{"formula": "CaPbO₂", "sg": "#51", "case": "(100) surface, 7.4 Å thick film", "xc": "LAK", "computed energy band gap [eV]": 1.87}
{"formula": "Y2ClF", "sg": "R3m", "case": "(11-20) surface, 3.7 Å film", "xc": "DFT-PBE", "computed energy band gap [eV]": 0.00}
{"formula": "NiCoAs₂", "sg": "#58", "xc": "DFT (LDA)", "computed energy band gap [eV]": 0.00}
{"formula": "ordered Hf₀.₂₅Zr₀.₇₅O₂", "sg": "#71", "case": "(001) surface, 10.4 Å thick film", "xc": "DFT-HSE06", "computed energy band gap [eV]": 4.20}
{"formula": "AlScB₂N₄", "sg": "#6", "xc": "WC", "computed energy band gap [eV]": 2.13}
{"formula": "Ga2SeS", "sg": "P-3m1", "case": "sheet, 3 layers", "xc": "r2SCAN+D3(BJ)", "computed energy band gap [eV]": 2.01}
{"formula": "VNb₃C₂N₂", "sg": "#187", "case": "(11-20) surface, 5.4 Å thick film", "xc": "DFT-PBE", "computed energy band gap [eV]": 0.00}
{"formula": "Cu₂HfSc", "sg": "#123", "case": "(110) surface, 4.5 Å thick film", "xc": "DFT-PBE", "computed energy band gap [eV]": 0.00}
{"formula": "Sr2HfZrO6", "sg": "C2/m", "xc": "PW91", "computed energy band gap [eV]": 3.75}
{"formula": "ordered MoSe₁.₅Te₀.₅", "sg": "#8", "xc": "HSE06@PBE", "computed energy band gap [eV]": 1.08, "expt.": "MoSe1.5Te0.5 (alloy, P63/mmc): optical gap = 1.42 eV (1 layer, photoluminescence peak)"}
{"formula": "Mg6As2BiSb", "sg": "Fmm2", "xc": "PBEsol+D3(BJ)", "remark": "doubtful: the gap is so narrow that the bands may be crossed or inverted", "computed energy band gap [eV]": 0.03}
{"formula": "natroxalate (NaCO₂)", "xc": "DFT-HSE06", "computed energy band gap [eV]": 5.12}